| formula | symmetry | case | functional | remark | result | experiment |
|---|---|---|---|---|---|---|
| NaAg2BiBr6 | R3 | - | GGA-PBEsol | - | E_form -0.84 eV/atom | - |
| Ni2CuIn | P4/mmm | - | r²SCAN | - | near-Fermi-level density of states (DOS, window half-width ≈ 0.2 eV) 0.349 states/eV per atom; average Fermi velocity 4.513 10⁵ m/s; VRH shear modulus G 69.29 GPa; Hill Young's modulus E_H 181.9 GPa; C11 226.4 GPa; C12 118.5 GPa | - |
| K3Ag3BiP | R3m | - | DD-r2SCANH | - | theoretical band gap 2.03 eV | - |
| Ti3Co2Cu | P-3m1 | - | GGA-PBEsol | - | bulk modulus B 174 GPa | - |
| ordered W0.5Mo0.5Ru | Cmmm | - | MS2 | - | volume 14.6 Å3/atom | - |
| ScNiAs | F-43m | - | AM05 | without LO-TO splitting | highest optical phonon frequency at Γ 270 1/cm | - |
| RaS2 | C2/c | -0.8% biaxial strain in the (001) plane | GGA-PBEsol | - | volume 30.2 Å3/atom | - |
| LaCu2Zn2 | I4/mmm | (110) biaxial strain, ε = +2% | HSE06 | - | near-Fermi-level density of states (DOS, window half-width ≈ 0.2 eV) 0.503 states/eV per atom; strain energy 1.530 meV per atom; mean in-plane stress (negative in compression) 1.181 GPa | - |
| MnBiSbO6 | P312 | - | PBEsol+DMFT | - | largest persistent d-electron local moment in the paramagnet 4.839 μ_B; largest instantaneous d-shell moment m_inst 4.855 μ_B | - |
| AgCu | Pm-3m | - | r²SCAN | without LO-TO splitting | highest optical phonon frequency at Γ 190 1/cm | - |
| Cu2GeTe3 | Imm2 | - | r²SCAN | - | near-Fermi-level density of states (DOS, window half-width ≈ 0.2 eV) 0.154 states/eV per atom | - |
| RbTaO3 | R-3 | - | HSE06 | - | E_form -2.69 eV/atom | - |
| Zr2CuAs4 | P-4m2 | - | HISS | - | near-Fermi-level density of states (DOS, window half-width ≈ 0.2 eV) 0.142 states/eV per atom; VRH shear modulus G 67.61 GPa; Hill Young's modulus E_H 169.7 GPa; C11 227.4 GPa; C12 90.27 GPa; C13 75.13 GPa | - |
| ordered Mg0.25Cd0.25Zn0.5S | R3m | [11-20] axis strained uniaxially by -3.6% | GGA-PBEsol | - | static k value 8.7 | - |
| Ga2AlBAs4 | I-42m | - | GGA-PBEsol | - | bulk modulus B 83 GPa | - |
| RhZn2Al6 | P-62m | - | MACE-MPA-0 (machine-learned potential) | - | volume 15.5 Å3/atom | - |
| Sc3GaO | P6_3/mmc | - | AM05 | - | near-Fermi-level density of states (DOS, window half-width ≈ 0.2 eV) 1.036 states/eV per atom; energy relative to the Pm-3m phase 67.12 meV per atom | - |
| ordered Cs0.5Rb0.5LiSnS2 | Cm | - | GGA-PBEsol | - | hole effective mass (harmonic mean over directions) 1.462 m0; VRH shear modulus G 7.66 GPa; Hill Young's modulus E_H 19.99 GPa; ν (Hill average) 0.306; longitudinal sound velocity v_l (polycrystalline) 2.737 km/s | - |
| NaBSiS4 | I-4 | - | r²SCAN | - | volume 20.1 Å3/atom | - |
| Mn5NiSn2N2 | I4/mmm | - | GGA-PBEsol | doubtful | bulk modulus B 140 GPa | - |
| Ta2NbHfN4 | Pmm2 | - | PET-OMat-S (machine-learned potential) | - | VRH shear modulus G 207.4 GPa; Hill Young's modulus E_H 507.8 GPa; ν (Hill average) 0.224; longitudinal sound velocity v_l (polycrystalline) 6.755 km/s; aggregate shear-wave velocity V_S 4.028 km/s; Θ_D (elastic) 593.4 K | - |
| Nb6Mo4CoRu | I4/mmm | - | LDA | doubtful: it includes the strain energy of another functional's geometry | E_form -0.10 eV/atom | - |
| WMnO4 | Cmmm | - | GGA-PBEsol | - | E_form -1.93 eV/atom | WMnO4 (P2/c): formation enthalpy -1305 kJ/mol (powder, 298.15 K) |
| Ru5Pb3 | Cmmm | - | GGA-PBEsol | - | theoretical band gap 0.00 eV | - |
| Pd9In2Sn | P-3m1 | - | PET-OMat-S (machine-learned potential) | - | E_form -0.47 eV/atom | - |
| CeZn2GaAl | Imm2 | - | AM05 | - | near-Fermi-level density of states (DOS, window half-width ≈ 0.2 eV) 2.179 states/eV per atom; near-E_F spin polarization 78.53 %; maximum local spin moment 0.595 μ_B | - |
| Pd4AgAu3 | R-3m | - | RPA@r2SCAN | - | mixing energy relative to PdAg and PdAu in the R-3m structure -5.592 meV per atom | - |
| BaCa2Bi2 | P-3m1 | - | r²SCAN | - | E_form -1.14 eV/atom | - |
| MgO | Pm-3m | - | DD-r2SCANH | - | theoretical E_g^dir 6.896 eV | MgO (rock-salt, Fm-3m): band gap 8.0 eV (approximate value) |
| Na2PdO2 | Cmc21 | - | r2SCAN+D3(BJ)-ATM | - | theoretical E_g^dir 2.324 eV | - |
| PbZnS2 | Pmn2_1 | - | r²SCAN | - | E_form -0.77 eV/atom | - |
| CuAl3As2Se2 | P-4m2 | - | r²SCAN | - | bulk modulus B 74 GPa | - |